DFT results

Calculations on YbZn2As2 (P-3m1) with r2SCAN yield a formation energy of -0.80 eV/atom.
With PBE, we obtain for cesium antimonide (No. 194) a formation energy of -0.37 eV/atom.
Calculations on ordered ZrI1.5Br0.5 (No. 11) with r2SCAN+rVV10 yield a formation energy of -1.15 eV/atom.
With optB86b-vdW, we obtain for lead(II) oxide (No. 146) a formation energy of -1.17 eV/atom. In the lab, PbO (red, P4/nmm) shows a formation enthalpy of -52.4 kcal/mol (298 K).
With r2SCAN, we obtain for MgZrSe2 (No. 194) a formation energy of -1.43 eV/atom.
With r2SCAN, we obtain for CuNiGa4S8 (No. 5) a formation energy of -0.67 eV/atom.
With PBE, we obtain for VOF (P21/c) a formation energy of -2.39 eV/atom.
With r2SCAN+U, we obtain for Cs2AgCoF6 (I4/mmm) a formation energy of -2.40 eV/atom.
Calculations on Ti2Cu3 (P4/nmm) with PBE yield a formation energy of -0.13 eV/atom. Measurements on Ti2Cu3 (P4/nmm) find a formation enthalpy of -46.8 kJ/mol (calorimetry).
Calculations on Ni2PdO3 (No. 164) with r2SCAN+U yield a formation energy of -0.86 eV/atom.
With PBE, we obtain for Ca4OCl6 (No. 160) a formation energy of -2.42 eV/atom.
With r2SCAN+rVV10, we obtain for Ca4Se3Cl2 (C2/m) a formation energy of -2.44 eV/atom.
Calculations on HfZr2O2 (Amm2) with r2SCAN yield a formation energy of -2.29 eV/atom.
Calculations on Fe3Zn (No. 123) with r2SCAN yield a formation energy of 0.01 eV/atom.
Calculations on UNpReB6 (No. 55) with r2SCAN yield a formation energy of -0.60 eV/atom.
With r2SCAN, we obtain for CaFe4Au3O12 (No. 204) a formation energy of -1.26 eV/atom.
With r2SCAN, we obtain for Ba2IBrF2 (No. 129) a formation energy of -3.31 eV/atom.
With r2SCAN+rVV10, we obtain for CsZnP (No. 129) a formation energy of -0.52 eV/atom.
Calculations on W2Mo3Te6Cl6 (No. 8) with r2SCAN+rVV10 yield a formation energy of -0.67 eV/atom.
Calculations on Re2RuB2 (P63/mmc) (no spin) with r2SCAN yield a formation energy of -0.27 eV/atom.
With r2SCAN, we obtain for LaRhTe (No. 160) a formation energy of -1.27 eV/atom.
With r2SCAN, we obtain for Pb3Bi2Si3O12 (No. 4) a formation energy of -2.10 eV/atom.
With r2SCAN+U, we obtain for V2OF3 (P21) a formation energy of -2.91 eV/atom.
Calculations on Ga2AlTe3 (No. 12) with r2SCAN+rVV10 yield a formation energy of -0.43 eV/atom.